At the GLLB-SC level, CaHgO2 [R-3m] shows a theoretical smallest valence-to-conduction band gap at the same k-point of 5.033 eV.
At the r2SCAN meta-GGA level, Rb₃SbTe₃ [No. 160] shows an average electron effective mass of 0.57 m_e.
At the r2SCAN meta-GGA level, BeCu2Br3Cl [Cm] shows a hole eff. mass (directional harmonic avg.) of 1.561 m_e, a frequency of the highest optical mode at Γ in the computed cell of 515.1 cm⁻¹ and an excess enthalpy over a mechanical mixture of I4̄2m BeCu₂Cl₄ and I4̄2m BeCu₂Br₄ of 2.621 meV atom⁻¹.
According to r2SCAN meta-GGA, Cs₂Mg₂SbBi [No. 99] has a hole eff. mass (directional harmonic avg.) of 0.495 m_e.
At the TM level, MoAs [P-6m2] shows a density of states within about 0.4 eV of the Fermi energy of 0.462 states/eV per atom.
According to mBEEF, TaNiCu2 [P4/mmm] (on the lattice of TaNiAl2) has a theoretical band gap of 0.00 eV.
According to vdW-DF-cx, half-Heusler MgPtSb [F-43m] (+1% biaxial strain in the (110) plane) has an average volume per atom of 21.0 Å³ per atom.
According to r2SCAN meta-GGA, PdCu₄ [No. 87] has a formation enthalpy of -0.07 eV/atom.
At the r2SCAN+D3(BJ) level, AsTeS₂ [No. 1] shows a minimum optical phonon frequency ω_min at the Γ point (imaginary modes negative) of 42.20 cm⁻¹.
According to PET-MAD-S 1.6 (machine-learned potential), Ta5NbAs2P4 [P1] has a polycrystalline shear wave velocity of 3.080 km s⁻¹ and a Debye temperature from elastic constants of 401.6 K.
According to DFT-LDA, SiGeS₄ [No. 88] has an average electron effective mass of 0.35 m_e.
At the HSE06 hybrid DFT level, VZn [No. 11] (on the lattice of VCu) shows a theoretical band gap of 0.00 eV.
At the r2SCAN meta-GGA level, SrSnS2 [P21/m] shows a formation enthalpy of -1.45 eV/atom.
According to DFT (PBEsol), CsSbTeO₆ [No. 149] (remark: without LO-TO splitting) has a top zone-centre optical mode of 650 cm⁻¹.
According to HSE06 hybrid DFT, K2LiP [R3m] (remark: doubtful: it relaxed to a cell whose proportions differ from the given one's by over 8%) has an average volume per atom of 30.1 Å³ per atom.
According to r2SCAN meta-GGA, ZrTi₂ZnIn₂ [No. 139] has an average volume per atom of 18.7 Å³ per atom.
According to r2SCAN+rVV10, PtNiCuAl₃ [No. 156] (+2.4% uniaxial strain along [1-100]) has an average volume per atom of 13.0 Å³ per atom.
According to MS2, α-VIr [No. 65] (+2.4% uniaxial strain along [010]) has a theoretical band gap of 0.00 eV.
At the PET-OMAD-S (machine-learned potential) level, In₂Ga₂P₃Sb [No. 160] shows an average volume per atom of 24.8 Å³ per atom.
According to mBJ, MgTlAsCl6 [P312] has a theoretical band gap of 3.81 eV.
At the DFT (PBEsol) level, W₅Ru [No. 65] shows a minimum optical phonon frequency ω_min at the Γ point (imaginary modes negative) of 111.7 cm⁻¹, an electron-phonon coupling constant λ of 1.042 and a conduction-electron mean free path at room temperature of 3.246 nm.
At the DFT (PBEsol) level, Li₂TaBiO₆ [No. 146] shows an elastic tensor component C13 of 77.97 GPa, an elastic tensor component C33 of 229.5 GPa, an elastic tensor component C44 of 94.76 GPa, a polycrystalline Poisson's ratio ν (Hill average) of 0.218, a speed of sound (longitudinal, polycrystalline) of 5.499 km s⁻¹ and a polycrystalline shear wave velocity of 3.302 km s⁻¹.
At the vdW-DF-cx level, Mg₂ZnCd₃Se₄Te₂ [No. 1] shows an average electron effective mass of 0.12 m_e.
At the HSE06 hybrid DFT level, NiCuAl [Imm2] shows a theoretical band gap of 0.00 eV.
According to r2SCAN meta-GGA, ScLiZnAl [F-43m] has a formation enthalpy of -0.33 eV/atom.
According to rVV10, Bi2Sb2SSeTe4 [Cm] (+2% uniaxial strain along [001], other dimensions held) has a minimum optical phonon frequency ω_min at the Γ point (imaginary modes negative) of 33.36 cm⁻¹.
According to DFT (PBEsol), Cs2Pb2Cl5Br [Amm2] has a hole eff. mass (directional harmonic avg.) of 0.248 m_e.
At the DFT-LDA level, LiPdIn₂ [No. 225] shows an average volume per atom of 16.6 Å³ per atom.
According to DFT-LDA, V₃CN₂ [No. 38] (on the lattice of Ta3CN2) has a density of states within about 0.2 eV of the Fermi energy of 0.345 states/eV per atom.
At the r2SCAN meta-GGA level, YInS₂ [No. 194] shows a minimum optical phonon frequency ω_min at the Γ point (imaginary modes negative) of 32.11 cm⁻¹.
At the HSE06 hybrid DFT level, SiCN2 [Pmn21] (+3% biaxial strain in the (001) plane) shows a theoretical smallest valence-to-conduction band gap at the same k-point of 3.113 eV.
According to rVV10, 1T-HfS2 [P-3m1] (at 4 GPa) (remark: without LO-TO splitting) has a top zone-centre optical mode of 344 cm⁻¹. In the lab, HfS2 (P-3m1) at ambient pressure shows a highest zone-centre phonon of 338 cm⁻¹ (Raman at room temperature).